VRu₅ (space group No. 65) by MACE-MPA-0 (machine-learned potential) (remark: without LO-TO splitting) → top zone-centre optical mode 210 cm^-1
ordered Hg₀.₈Mg₀.₂Se₀.₈Te₀.₂ (space group No. 44) by DFT-r2SCAN (remark: without LO-TO splitting) → top zone-centre optical mode 278 cm^-1
In₃Ga₂Al₂P₇ (space group No. 119) by DFT-HSE06 (remark: without LO-TO splitting) → top zone-centre optical mode 455 cm^-1
RhCuAl₄ (space group No. 156) by PET-OMAD-S (machine-learned potential) (remark: without LO-TO splitting) → top zone-centre optical mode 338 cm^-1
LaRu₂AsP (space group No. 107) by SevenNet-0 (machine-learned potential) (remark: without LO-TO splitting) → top zone-centre optical mode 357 cm^-1
Li₂RaGeSe₄ (space group No. 121), biaxially strained by -0.8% in the (001) plane by DFT-PBEsol (remark: without LO-TO splitting) → top zone-centre optical mode 309 cm^-1
CaAuHg₃ (space group No. 107) by PET-OMat-S (machine-learned potential) (remark: without LO-TO splitting) → top zone-centre optical mode 131 cm^-1
kesterite Cu2CdGeSe4 (space group I-4) by DFT-PBEsol (remark: without LO-TO splitting) → top zone-centre optical mode 245 cm^-1; vs measured: Cu2CdGeSe4 (Pmn21): highest zone-centre phonon = 277 cm⁻¹ (powder, 295 K, micro-Raman)
CaMg₂Ag₂ (space group No. 139) by DFT-HSE06 (remark: without LO-TO splitting) → top zone-centre optical mode 266 cm^-1
MgTiCu4 (space group F-43m) by SevenNet-l3i5 (machine-learned potential) (remark: without LO-TO splitting) → top zone-centre optical mode 359 cm^-1
InGa₃Al₂P₆ (space group No. 156) by DFT-PBEsol (remark: without LO-TO splitting) → top zone-centre optical mode 452 cm^-1
Sr₂TiGeO₆ (space group No. 225) by rigid-ion Morse (force field) (remark: without LO-TO splitting) → top zone-centre optical mode 879 cm^-1